First-principles data

Na2CdSnTe4 (I-42m) | r2SCAN | calculated VBM–CBM gap: 0.70 eV
Na3LiBe4F12 (Ia-3, cubic) | HSE06 | calculated VBM–CBM gap: 10.32 eV
V4BeSiSb2 (I4/mcm, tetragonal) | r2SCAN | calculated VBM–CBM gap: 0.00 eV
Rb2AgVO4 (Fddd) | PBE | calculated VBM–CBM gap: 2.33 eV
Ni(CN)Cl (Immm, orthorhombic) | r2SCAN | calculated VBM–CBM gap: 1.14 eV
Lu4O5S (C2/c, monoclinic) | DD-RSH-CAM with spin-orbit coupling | calculated VBM–CBM gap: 6.14 eV
MgZnTe2 (I-42d, tetragonal) | DD-RSH-CAM with spin-orbit coupling | calculated VBM–CBM gap: 3.06 eV
K2CuAlC6 (Imma, orthorhombic) | HSE06 | calculated VBM–CBM gap: 4.01 eV
TaVMn (Amm2) | r2SCAN | calculated VBM–CBM gap: 0.00 eV
rhombohedral Bi2Se3 | HSE06+D3 | calculated VBM–CBM gap: 1.03 eV [experimental value: band gap = 0.16 eV (layered, ambient-pressure phase, optical)]
Li4ZrO4 (P-43m, cubic) | r2SCANh | calculated VBM–CBM gap: 6.63 eV
Na3WBr6 (R-3, rhombohedral) | HSE06 | calculated VBM–CBM gap: 3.11 eV
ScBr2F (Immm, orthorhombic) | HSE06 | calculated VBM–CBM gap: 3.93 eV
La2Cr3O12 (C222, orthorhombic) | r2SCAN | calculated VBM–CBM gap: 2.61 eV
LiSmS2 (R-3m, rhombohedral) | HSE06 (remark: 4f levels left out) | calculated VBM–CBM gap: 2.47 eV
LiAl(CN2)2 (Pnnm, orthorhombic) | r2SCAN | calculated VBM–CBM gap: 3.66 eV